DFT results

Crystal & Space group & Case & Theory & Remark & Result & measured \\
\hline
trigonal ordered MgSn$_{2}$Se$_{2.5}$Te$_{0.5}$ & P3m1 & - & MACE-MPA-0 (machine-learned potential) & - & volume 27 Å³ per atom & - \\
cubic AlSb & F$\bar{4}$3m & -1% uniaxial deformation along [110] & RS-DDH & - & theoretical smallest direct gap 1.926 eV & unstrained AlSb (F-43m): smallest direct gap 2.22 eV \\
tetragonal Rb$_{2}$NaInF$_{6}$ & I4/m & - & revPBE0 & doubtful & volume 18 Å³ per atom & - \\
tetragonal FeCo$_{2}$Sb & I4/mmm & - & CHGNet 0.3.0 (machine-learned potential) & without LO-TO splitting & top optical phonon 171 cm⁻¹ & - \\